DFT results

Within PET-OMat-S (machine-learned potential), Sc2InAl3N6 (Pm) is found to have an atomic volume of 10 Å³ per atom.

Ge3Si5 (I-42m) was studied in DFT (r2SCAN), where its atomic volume equals 21 Å³ per atom.

kesterite-type Cu2ZnGeTe4 (-1.5% biaxial strain parallel to (001)) was studied in DFT (r2SCAN), where its atomic volume equals 27 Å³ per atom.

Within PET-OMAD-S (machine-learned potential), Au4 Cu1 Ga2 Y1 (No. 123) is found to have an atomic volume of 17 Å³ per atom.

Within DFT-PBEsol, Cr1 Nb5 (No. 65) (-1.2% biaxial strain parallel to (010)) is found to have an atomic volume of 16 Å³ per atom.

Experiment gives AlN (P63mc) a volume of 10.43 Å³/atom (diffraction). aluminium nitride (AlN) (No. 136) was studied in SCAN0, where its atomic volume equals 11 Å³ per atom.

Cl3 F1 Rb2 Ta1 (No. 71) was studied in MACE-MPA-0 (machine-learned potential) (remark: doubtful: it relaxed to a cell whose proportions differ from the given one's by over 8%), where its atomic volume equals 27 Å³ per atom.

Within rVV10, Cl3 Ge1 H4 N1 (No. 146) (under 0.5 GPa) (remark: doubtful: it relaxed to a cell whose proportions differ from the given one's by over 8%) is found to have an atomic volume of 17 Å³ per atom.

Within DFT (r2SCAN), Ag1 Cs1 K2 O2 (No. 139) is found to have an atomic volume of 24 Å³ per atom.

Al2 Ga1 Zr1 (No. 139) was studied in DFT-PBEsol, where its atomic volume equals 17 Å³ per atom.

Ag2 Sn1 Y2 (No. 10) was studied in DFT (r2SCAN), where its atomic volume equals 24 Å³ per atom.

Cr1 N2 W1 (No. 25) was studied in PET-OMAD-S (machine-learned potential), where its atomic volume equals 9 Å³ per atom.

Within DFT (r2SCAN), Co1 O2 Se2 Sr2 Zn1 (No. 156) (-1.5% [11-20] uniaxial strain) (remark: not the ground state) is found to have an atomic volume of 20 Å³ per atom.

Al1 Y1 (No. 221) was studied in r²SCAN-L, where its atomic volume equals 23 Å³ per atom.

Within MACE-MPA-0 (machine-learned potential), LaMnRuP2 (I-4m2) is found to have an atomic volume of 17 Å³ per atom.

Within hybrid DFT (HSE06), Ba1 Hf1 N2 (No. 129) is found to have an atomic volume of 18 Å³ per atom.